Calculated properties

TlSr8Cu15O16 (C2), nonmagnetic calculation by hybrid DFT (HSE06) → formation energy per atom -1.41 eV/atom
V5SiC2 (I4/mcm), (110) surface by DFT (r2SCAN) → surface energy γ 3.09 J m-2
Sc4HfN5 (I4/mmm) by DFT (r2SCAN) → magnetic moment per atom 0.00 μB per atom
PdSb2 (Pa-3), neutral Sb vacancy, Sb-rich by DFT (r2SCAN) → energy of formation 1.99 eV
ZnAlON (Pna21) by DFT (r2SCAN) → atomic volume 11.1 A^3/atom
Ta2VC3 (C2/m) by DFT (PBEsol) → magnetic moment per atom 0.00 μB per atom
V2W4Mo3 (P-3m1) by DFT (r2SCAN) → theoretical E_gap 0.00 eV
NbSe2Br2 (P-1), interstitial H (H_i) by the study of a defect (r2SCAN+rVV10, against HSE06's band edges) → ΔH_f of the defect at E_F = E_VBM + E_g/2 in its most favorable growth limit 1.53 eV
Ca2V2O7 (P-1) by hybrid DFT (HSE06) (remark: without LO-TO splitting) → highest-frequency Γ mode without LO–TO splitting 973 1/cm
SrBe3O4 (P-62c) by DFT (r2SCAN) → atomic volume 10.2 A^3/atom [measured: volume = 10.21 Å³/atom (diffraction)]
PbCu2SiS4 (P3221), (0001) surface by DFT (r2SCAN) → surface energy γ 0.35 J m-2
Zr2Mo2C3 (C2/m) by DFT (r2SCAN) → fully quasi-harmonic mean linear thermal expansivity at T = 300 K computed with r2SCAN 5.3 ppm/K, degree of cancellation of the positive thermal expansivity contribution by negative-γ phonon modes at T = 300 K (r2SCAN meta-GGA) 0.00 %
HfAg (P4/nmm) by DFT (r2SCAN) → elongation of the Wulff shape 1, ECS flatness 1.31, percentage area of the main crystallographic form in the equilibrium habit 20 %, surface energy weighted by Wulff facet area fractions 1.70 J m-2, nanoparticle formation energy (size 5 nm) 0.150 eV/atom, particle sphericity from the Wulff construction 0.95
Sr3WO6 (tristrontium tungstate) (P21/c) by derived from HSE06, and from the study of self-trapping (r2SCAN+rVV10, with the carrier's self-interaction removed), with any spin-orbit correction → theoretical E_g (incl. any SOC shift) − small electron polaron level depth 3.20 eV
Ti4Ta2C5 (C2/m) by DFT (r2SCAN) → theoretical E_gap 0.00 eV
Li2AlBO4 (I-4), (100) surface by DFT (r2SCAN) → ionisation energy 5.59 eV